First-principles data

compound, space group, system, theory, remark, result, measured
elpasolite Rb2NaYF6, -, -, PBE, -, mass density 3.621 g/cm3; average nearest-neighbor distance 2.392 Å; lattice constant a 8.995 Å; average of the 12 shortest interatomic distances from the Rb site 3.181 Å, a = 8.895 Å (diffraction)
AsAlNP, R3m, -, PBE, -, mass density 3.607 g/cm3; average nearest-neighbor distance 2.095 Å; lattice constant a 3.840 Å; c lattice constant 15.89 Å; average of the 4 shortest interatomic distances from the As site 2.257 Å, -
PdSe2, Pa-3, -2.4% [110] uniaxial strain, PBEsol, -, mass density 7.581 g/cm3; average nearest-neighbor distance 2.486 Å; minimum first-shell distance around Pd 2.537 Å; longest Pd–neighbour distance in the first coordination sphere 2.593 Å; ⟨ε_⊥⟩ 0.948 %, "unstrained PdSe2 (distorted pyrite-type orthorhombic, Pbca): density 6.77 g/cm³"
SnWO5, I4mm, -, r2SCAN, -, mass density 4.871 g/cm3; average nearest-neighbor distance 1.860 Å; lattice constant a 5.297 Å; c lattice constant 9.294 Å; average of the 5 shortest interatomic distances from the Sn site 1.985 Å, -
ordered Sc0.25Al0.75N, Cm, -, r2SCAN, -, mass density 3.334 g/cm3; average nearest-neighbor distance 1.914 Å; lattice constant a 10.05 Å; lattice constant b 6.452 Å; c lattice constant 7.515 Å; lattice angle β of the conventional cell 131.9 °, -
SrCdAsCl, Pmm2, -, PBEsol, -, mass density 4.988 g/cm3; average nearest-neighbor distance 2.870 Å; lattice constant a 4.093 Å; lattice constant b 6.253 Å; c lattice constant 4.037 Å; average of the 4 shortest interatomic distances from the Cl site 2.875 Å, -
NbWS3Se, P3m1, -, PBE+D3(BJ), -, mass density 6.720 g/cm3; average nearest-neighbor distance 2.458 Å; lattice constant a 3.260 Å; c lattice constant 12.13 Å; average of the 6 shortest interatomic distances from the Nb site 2.458 Å, -
PdIrGeSi, Pm, -, PBEsol, -, mass density 11.06 g/cm3; average nearest-neighbor distance 2.439 Å; lattice constant a 5.512 Å; lattice constant b 3.543 Å; c lattice constant 6.140 Å; lattice angle β of the conventional cell 90.10 °, -
Li2CO3, C2/m, -, PBEsol, -, mass density 2.305 g/cm3; average nearest-neighbor distance 1.545 Å; lattice constant a 8.468 Å; lattice constant b 4.872 Å; c lattice constant 5.306 Å; lattice angle β of the conventional cell 103.5 °, "Li2CO3 (monoclinic, C2/c): density 2.11 g/cm³"
CsBiO3, Pm-3m, -1.6% [001] uniaxial strain, PBEsol, -, mass density 8.002 g/cm3; average nearest-neighbor distance 2.335 Å; minimum first-shell distance around Bi 2.136 Å; longest Bi–neighbour distance in the first coordination sphere 2.176 Å; ⟨ε_⊥⟩ 0.245 %, -
InGaSb2, Ima2, -, PBE, -, mass density 5.340 g/cm3; average nearest-neighbor distance 2.744 Å; lattice constant a 9.098 Å; lattice constant b 9.108 Å; c lattice constant 12.85 Å, -
ZrTa7Si8, Pmmm, -, r2SCAN, -, mass density 10.29 g/cm3; average nearest-neighbor distance 2.595 Å; lattice constant a 3.568 Å; lattice constant b 7.539 Å; c lattice constant 9.489 Å; average of the 12 shortest interatomic distances from the Ta site 2.869 Å, -
AgPb, Pm-3m, -, PBE, -, mass density 10.70 g/cm3; average nearest-neighbor distance 3.167 Å; lattice constant a 3.657 Å; average of the 8 shortest interatomic distances from the Ag site 3.167 Å, -
Ta3Nb5, Pmmm, -, r2SCAN, -, mass density 11.60 g/cm3; average nearest-neighbor distance 2.846 Å; lattice constant a 3.307 Å; lattice constant b 4.666 Å; c lattice constant 9.349 Å; average of the 8 shortest interatomic distances from the Nb site 2.860 Å, -
zinc-blende GaN, F-43m, +0.8% [001] uniaxial strain, PBE, -, mass density 5.892 g/cm3; average nearest-neighbor distance 1.972 Å; minimum first-shell distance around Ga 1.972 Å; longest Ga–neighbour distance in the first coordination sphere 1.972 Å; ⟨ε_⊥⟩ -0.270 %, "unstrained GaN (zincblende, F-43m): density 6.095 g/cm³"
SnZn3O4, P3m1, -, PBEsol, -, mass density 5.945 g/cm3; average nearest-neighbor distance 2.008 Å; lattice constant a 3.278 Å; c lattice constant 11.37 Å; average of the 4 shortest interatomic distances from the Sn site 2.316 Å, -
YTaO4, P-4m2, -, LDA, -, mass density 8.422 g/cm3; average nearest-neighbor distance 2.092 Å; lattice constant a 3.533 Å; c lattice constant 5.274 Å; average of the 8 shortest interatomic distances from the Y site 2.294 Å, YTaO4 (phase not stated): density 7.5 g/cm³ (Nb-activated phosphor)
TaVN2, P4/mmm, -, PBEsol, not the ground state; doubtful, mass density 11.18 g/cm3; average nearest-neighbor distance 2.124 Å; lattice constant a 3.015 Å; c lattice constant 4.248 Å; average of the 6 shortest interatomic distances from the V site 2.129 Å, -
TiMoN, I4_1md, -, PBE, -, mass density 7.166 g/cm3; average nearest-neighbor distance 2.055 Å, -
TaMo3, Pm-3m, -, PBE, -, mass density 11.63 g/cm3; average nearest-neighbor distance 2.871 Å; lattice constant a 4.060 Å; average of the 12 shortest interatomic distances from the Mo site 2.871 Å, -
LaNbO4, P-4m2, -, PBE, -, mass density 6.378 g/cm3; average nearest-neighbor distance 2.159 Å; lattice constant a 3.644 Å; c lattice constant 5.801 Å; average of the 4 shortest interatomic distances from the La site 2.288 Å, "LaNbO4 (monoclinic, C2/c): density 5.906 g/cm³ (powder, X-ray density, XRD unit cell)"
Zr2CN, Fd-3m, -, PBE, -, mass density 6.860 g/cm3; average nearest-neighbor distance 2.324 Å; lattice constant a 9.312 Å, -
Cd2HgSe3, I-4m2, -, PBEsol, -, mass density 6.431 g/cm3; average nearest-neighbor distance 2.642 Å; lattice constant a 4.327 Å; c lattice constant 18.27 Å; average of the 4 shortest interatomic distances from the Hg site 2.658 Å, -
InB3N4, C2/m, -, r2SCAN+D3(BJ), -, mass density 4.054 g/cm3; average nearest-neighbor distance 1.555 Å; lattice constant a 28.77 Å; lattice constant b 2.625 Å; c lattice constant 4.410 Å; lattice angle β of the conventional cell 90.14 °, -